When CaAu2AgZn2 [P-3m1] (biaxially strained by -3% in the (0001) plane) is calculated with HSE06, the lowest optical phonon at the zone centre (negative if imaginary) is 59.65 cm⁻¹.

When ordered LiMg0.5Zn0.5H3 [R3] (12 GPa) is calculated with evGW0@r2SCAN, the calculated smallest direct gap is 5.684 eV.

We ran r2SCAN on IrNi [P4/mmm] and found that its resistivity times mean free path, ρλ (in the basal plane) is 4.841 10⁻¹⁶ Ω m² and its resistivity times mean free path, ρλ (along c) is 5.252 10⁻¹⁶ Ω m².

We ran r2SCAN+rVV10 on ordered CaSn0.5Ge0.5Cl4 [P-1] and found that its volume is 27.5 Å³/atom.

We ran PBEsol on cadmium monoxide [I4/m] (under uniaxial strain of +3.6% in the [100] direction) and found that its energy relative to the unstrained cell is 3.947 meV/atom and its uniaxial stress, positive in tension is 2.042 GPa.

When ordered InSe0.5S0.5 [R3m] is calculated with r2SCAN (remark: doubtful: the gap is so narrow that the bands may be crossed or inverted), the calculated band gap is 0.13 eV.

We ran rVV10 on C2HgN2S2 [P21/c] and found that its lowest optical phonon at the zone centre (negative if imaginary) is 20.11 cm⁻¹.

When MgCdZnO3 [Cm] is calculated with r2SCAN, the volume is 13.1 Å³/atom.

When ordered TiPtNiIn0.5Al0.5 [P-4m2] (under uniaxial strain of +0.5% in the [001] direction) is calculated with r2SCAN+rVV10, the volume is 14.5 Å³/atom.

When Cs2Ag2Cd2Te3Se [C2] is calculated with optB88-vdW (remark: doubtful), the hole mass (harmonic mean over directions) is 0.401 m_e.

When CdAlSbTe [Cm] is calculated with r2SCAN, the calculated band gap is 1.44 eV.

When Cu3Sc3SiSe8 [P-4] is calculated with PBEsol, the volume is 23.8 Å³/atom.

When Ba2TlTaO6 [Fm-3m] (on the lattice of Ra2TlTaO6) is calculated with r2SCAN, the lowest optical phonon at the zone centre (negative if imaginary) is -78.58 cm⁻¹, the mean electronic relative permittivity is 4.929, the long-wavelength refractive index (mean over directions) is 2.220 and the birefringence (extraordinary less ordinary index) is 0.000.

We ran DD-PBE0 on alpha-cristobalite silicon(IV) oxide [P4_12_12] and found that its calculated smallest direct gap is 10.16 eV. In the lab, SiO2 (P42/mnm) shows an optical gap of 8.75 eV (single crystal, 290 K, optical absorption threshold).

We ran rVV10 on ordered BiGaS0.5Te2.5 [R3m] and found that its lowest optical phonon at the zone centre (negative if imaginary) is -43.41 cm⁻¹.

We ran HSE06 on Ti2Rh4Ni2B [I4/mmm] and found that its density of states within about 0.2 eV of the Fermi level is 0.485 states/eV per atom.

When Re3FeB4 [Pm] is calculated with PBEsol+DMFT, the largest lasting moment of a d shell in the paramagnet is 1.252 μB, the largest instantaneous moment of a d shell is 2.079 μB and the mass enhancement of the quasiparticles is 2.049.

When NiCuSb2 [P-3m1] (-1% biaxial strain in the (11-20) plane) is calculated with PBEsol, the volume is 17.7 Å³/atom. In experiments on unstrained NiCuSb2 (P-3m1), the volume is 18.26 Å³/atom (diffraction).

When Sr2CrNbO6 [C2/m] is calculated with WC (remark: not the ground state), the magnetic moment is 0.30 μB/atom.

We ran HISS+SOC on ordered In0.75Al0.25P [I-42m] and found that its calculated band gap is 2.37 eV. When In0.75Al0.25P (alloy, P63mc) is measured, the band gap is 2.05 eV (nanostructure, 300 K, cathodoluminescence).

When K4Au4Se3S [Pm] is calculated with PET-MAD-S 1.6 (machine-learned potential), the bulk modulus is 12 GPa.

We ran WC on Pt2MgGa [P4/mmm] and found that its density of states within about 0.2 eV of the Fermi level is 0.294 states/eV per atom and its mean Fermi velocity is 7.347 10⁵ m/s.

When K2SrOsO6 [Fm-3m] is calculated with r2SCAN, the calculated band gap is 1.16 eV.

We ran HSE06 on FeCo4Ge3 [P4/mmm] and found that its formation energy is -0.09 eV/atom.

We ran MACE-MPA-0 (machine-learned potential) on ordered LaNiAs0.5Sb0.25P0.25 [Imm2] and found that its formation energy is -1.06 eV/atom.

We ran PBEsol+DMFT on Co8Sn [I4/mmm] and found that its largest lasting moment of a d shell in the paramagnet is 0.833 μB, its largest instantaneous moment of a d shell is 1.608 μB and its mass enhancement of the quasiparticles is 2.385.

We ran r2SCAN-L on BeZnGe2As4 [I-4] and found that its hole mass (harmonic mean over directions) is 0.159 m_e.

We ran HSE06+D3(BJ) on RuNO2F6 [Cmmm] (at 6 GPa) and found that its volume is 11.2 Å³/atom.

When PbNbO3 [Pm-3m] is calculated with LDA, the density of states within about 0.2 eV of the Fermi level is 0.387 states/eV per atom, the shear modulus (Hill average) is 41.27 GPa, the Young's modulus (Hill average) is 116.2 GPa, the elastic constant C11 is 382.8 GPa, the elastic constant C12 is 125.8 GPa and the elastic constant C44 is 14.49 GPa.

We ran HSE06 on MgInCu3Ag [R3m] and found that its volume is 16.0 Å³/atom.

When BeZn2S3 [Imm2] is calculated with optPBE-vdW, the calculated smallest direct gap is 2.770 eV.

We ran HSE06 on TaIrGe [P-6m2] (remark: doubtful) and found that its mean Fermi velocity is 5.963 10⁵ m/s.